How well do first-principles methods describe Sr4Al6WO16 (I-43m)?

Volume: calculated: r2SCAN meta-GGA 16.04 Å³/atom | lab: 15.48 Å³/atom (diffraction)